Experiment gives HgGa2Se4 (I-4) a smallest direct gap of 1.95 eV (thiogallate, 300 K, optical). With hybrid DFT (HSE06), we obtain for defect chalcopyrite HgGa2Se4 [I-4] a calculated E<sub>g</sub>^dir of 1.83 eV. In the lab, GdPt2 (Fd-3m) shows a formation enthalpy of -299.9 kJ/mol (powder, direct synthesis calorimetry). With DFT (r2SCAN), we obtain for C15 GdPt<sub>2</sub> a formation energy from the elements of -1.14 eV/atom. Calculations on barite (BaSO<sub>4</sub>) with HSE06+D3 yield a calculated bandgap of 8.32 eV. Experiment gives LaTi2Al20 (Fd-3m) a volume of 17.52 Å³/atom (298 K, diffraction). Calculations on LaTi<sub>2</sub>Al<sub>20</sub> [Fd-3m, cubic] with revPBE yield a V/N of 17.7 Å^3/atom. With r2SCANh, we obtain for NaYbP2S6 [P-1] a magnetic moment per atom of 0.10 Bohr magnetons per atom. As measured, TbFeO3 (Pnma) has a volume of 11.39 Å³/atom (diffraction). With DFT (LDA), we obtain for TbFeO3 [Pnma] a V/N of 9.9 Å^3/atom. In experiments on FeGe (P213), a = 4.699 Å (cubic B20, 295 K, powder X-ray diffraction). With r2SCAN+D4, we obtain for cubic FeGe a cell parameter a of 4.663 Å. With hybrid DFT (HSE06), we obtain for α-LiFePO<sub>4</sub> a calculated E<sub>g</sub>^dir of 4.18 eV. When MgMoO4 (C2/m) is measured, the formation enthalpy is -329.9 kcal/mol, or -2.384 eV/atom (298 K). Calculations on beta-MgMoO<sub>4</sub> with PBE+D3 (remark: D3 may have made this false) yield a formation energy from the elements of -2.34 eV/atom. Measurements on Ca2N (R-3m) find a volume of 24.02 Å³/atom (298 K, diffraction). With PBE+D3, we obtain for Ca2N [R-3m] a V/N of 22.9 Å^3/atom. With RPA, we obtain for LuPd<sub>3</sub> [Pm-3m, cubic] (geometry optimized with r2SCAN) a formation energy from the elements of -0.92 eV/atom. When BaI2 (Pnma) is measured, the volume is 42.18 Å³/atom (diffraction). Calculations on orthorhombic BaI<sub>2</sub> [Pnma, orthorhombic] with r2SCAN+D4 yield a V/N of 42.5 Å^3/atom. With PET-OMat, harmonic, on a structure that the potential relaxed and DFT didn't, we obtain for rock-salt LaS a TO phonon wavenumber at the Brillouin zone centre of 251 1/cm. In experiments on PrNi5 (P6/mmm), a = 4.957 Å. With MS2, we obtain for PrNi<sub>5</sub> [P6/mmm, hexagonal] a cell parameter a of 4.915 Å and a c-axis length of 3.900 Å. With revPBE, we obtain for GdCd4O(BO3)3 [Cm] a m<sub>spin</sub>(Gd) of 6.79 μ_B. Measurements on RbCoF3 (Pm-3m) find a refractive index of 1.504 (powder, at 589 nm, grain immersion). Calculations on RbCoF<sub>3</sub> [Pm-3m, cubic] with BLYP (remark: of the electrons alone, at long wavelengths) yield a RI of 1.74 and a linear birefringence of 0.000.